Calculated properties

| Formula | Space group | Case | Functional | Remark | Result | experiment |
|---|---|---|---|---|---|---|
| SnCaCs2O4 | P1, #1 | - | vdW-DF | doubtful: it includes the strain energy of another functional's geometry | total-energy difference E − E(ordered P2/m) 0.818 meV atom⁻¹ | - |
| Y3ZrIr2Rh2 | P4mm | - | PBEsol | - | formation energy per atom -0.80 eV atom⁻¹ | - |
| WCo4Al5 | P4/mmm | - | BEEF-vdW | - | formation energy per atom -0.46 eV atom⁻¹ | - |
| wurtzite beryllium oxide | - | uniaxial strain ε = -3.6% along [1-100] | PBEsol | - | computed bandgap 7.49 eV | unstrained BeO (wurtzite, P63mc): band gap = 10.6 eV |
| Ca2PdAu3Al2 | P3m1 | - | MACE-MPA-0 (machine-learned potential) | - | bulk modulus B 48 GPa | - |
| Sn8PtNi7 | P-3m1, #164 | - | LDA | doubtful: it includes the strain energy of another functional's geometry | formation energy per atom -0.36 eV atom⁻¹ | - |
| ordered Ge1.5Si1.5N4 | R3, #146 | uniaxial strain ε = -3% along [0001] | HSE06 | - | volume per atom 10.1 Å^3/atom | - |
| CClN | I4mm, #107 | at p = 1.5 GPa | PET-OMAD-S+D3(BJ) (machine-learned potential) | - | stiffness matrix element C11 13.25 GPa; stiffness matrix element C12 16.61 GPa; stiffness matrix element C13 7.74 GPa; stiffness matrix element C33 105.1 GPa; stiffness matrix element C44 -1.65 GPa | - |
| 2H-CuYO2 | - | (10-10)-plane biaxial strain: +2.4%, cell clamped out of plane | GW (G0W0 from HSE06) | - | computed bandgap 4.27 eV | unstrained CuYO2 (phase not stated): optical gap = 3.5 eV |
| Zn2SbTi3O8 | R-3m | - | r2SCAN | - | DOS within ~0.4 eV of E_F 0.359 states/eV per atom; VRH shear modulus G 63.72 GPa; Young's modulus (Voigt–Reuss–Hill average) 168.4 GPa; stiffness matrix element C11 223.0 GPa; stiffness matrix element C12 114.5 GPa; stiffness matrix element C13 108.1 GPa | - |
| KCO2H | Cmcm, #63 | (100)-plane biaxial strain: -2% | r2SCAN | - | strong-absorption onset (α = 10 μm⁻¹) 6.052 eV; reflectance (589 nm) 4.926 %; refractive index at a wavelength of 589 nm 1.571; extinction coefficient κ (λ = 589 nm) 0.000; refractive index at a wavelength of 193 nm 2.036; extinction coefficient κ (λ = 193 nm) 0.705 | - |
| SnAgPd2 | P4/mmm, #123 | - | PBEsol | without LO-TO splitting | maximum zone-center phonon frequency (no LO-TO splitting) 189 cm⁻¹ | - |
| Ag2GeTe3 | Cmc21, #36 | (100)-plane biaxial strain: -4.5%, cell clamped out of plane | PBEsol | - | strain energy 41.11 meV atom⁻¹; mean biaxial stress (tension positive) -3.862 GPa | - |
| NiRuMoW | Pmm2, #25 | uniaxial strain ε = +0.8% along [010] | r2SCAN | - | DOS within ~0.2 eV of E_F 0.929 states/eV per atom; Fermi velocity averaged over the Fermi surface 3.575 10⁵ m/s; strain energy 0.950 meV atom⁻¹; σ_uniaxial (tensile > 0) 2.837 GPa | - |
| rhombohedral lanthanum aluminate | - | strained +1.5% in shear between [0001] and [11-20] | vdW-DF2 | - | directional harmonic mean hole mass ⟨1/m_h*⟩⁻¹ 1.562 m0 | - |
| Ti3Hf2CN4 | I4mm, #107 | (110)-plane biaxial strain: -3% | PBEsol | - | DOS within ~0.2 eV of E_F 0.327 states/eV per atom; strain energy 42.98 meV atom⁻¹; mean biaxial stress (tension positive) -23.67 GPa | - |
| Co2Rh2Y4BC | I4/mmm, #139 | - | HSE06 | - | net magnetic moment μ 0.26 μ_B/atom | - |
| Mn2Co4SiGe | P4/mmm | - | HSE06 | - | formation energy per atom -0.31 eV atom⁻¹ | - |
| NbK2FrO4 | I-42m, #121 | strained +4.5% in shear between [110] and [001] | r2SCAN | - | m_e* 0.52 m0 | - |
| NiPt2Zr3Si3 | P3m1, #156 | with the lattice vectors of Ti3Pt2NiSi3 | HSE06 | - | computed minimum vertical band gap 1.831 eV; directional harmonic mean hole mass ⟨1/m_h*⟩⁻¹ 1.290 m0 | - |
| Ba3CoV2O9 | P-3m1 | - | LDA | - | net magnetic moment μ 0.20 μ_B/atom | - |
| ordered Ti2Mo0.5W0.5SeTe5 | Cm, #8 | uniaxial strain ε = -2% along [010] | rVV10 | - | volume per atom 26.6 Å^3/atom | - |
| AlFeRu2 | Fm-3m, #225 | parallel magnetic moments | LDA | - | net magnetic moment μ 0.70 μ_B/atom | - |
| Ag5ZrLu4 | P4/mmm, #123 | with the lattice vectors of Sc4ZrAg5 | r2SCAN | - | bulk modulus B 124 GPa | - |